When In4As2NP [Cm] (0.5 GPa) is calculated with r2SCANh, the calculated energy gap is 0.20 eV.
When Al2BP3 [P3m1] (-1% biaxial strain in the (0001) plane) is calculated with DD-PBE0, the calculated energy gap is 1.52 eV.
We ran PBEsol0+SOC on GaP [P42/mnm] and found that its calculated energy gap is 2.44 eV. Experimentally, GaP (zincblende, F-43m) has a band gap of 2.3 eV (300 K).
We ran DFT-HSE06 on NaHf2N3 [P-3m1] and found that its calculated energy gap is 2.95 eV.
We ran HSE12s on CaMg [Cmmm] and found that its calculated energy gap is 0.00 eV.
We ran r2SCAN+D4 on AgMg2GaS4 [I-42m] and found that its calculated energy gap is 2.67 eV.
We ran r2SCAN+D3(BJ) on β-GaSe [P63/mmc] (+1.5% uniaxial strain parallel to [1-100]) and found that its calculated energy gap is 1.35 eV. In the lab, unstrained GaSe (P63/mmc) shows a band gap of 2.0 eV.
We ran optB88-vdW on LaZnAl2Ge [Fmm2] and found that its calculated energy gap is 0.00 eV.
We ran DFT-HSE06 on Mg4ZnO5 [I4/mmm] (3 GPa) and found that its calculated energy gap is 4.75 eV.
When MgZnSi2As4 [I-4] is calculated with TM, the calculated energy gap is 1.12 eV.
When Ga2Al3N5 [I4/mmm] (6 GPa) is calculated with DFT-HSE06, the calculated energy gap is 3.57 eV. When Al0.6Ga0.4N (alloy, wurtzite, P63mc) is measured, the band gap is 4.72 eV (film, 295 K, optical transmission).
We ran r2SCAN+D3(BJ) on CIn4Cl6O [R3m] and found that its calculated energy gap is 2.39 eV.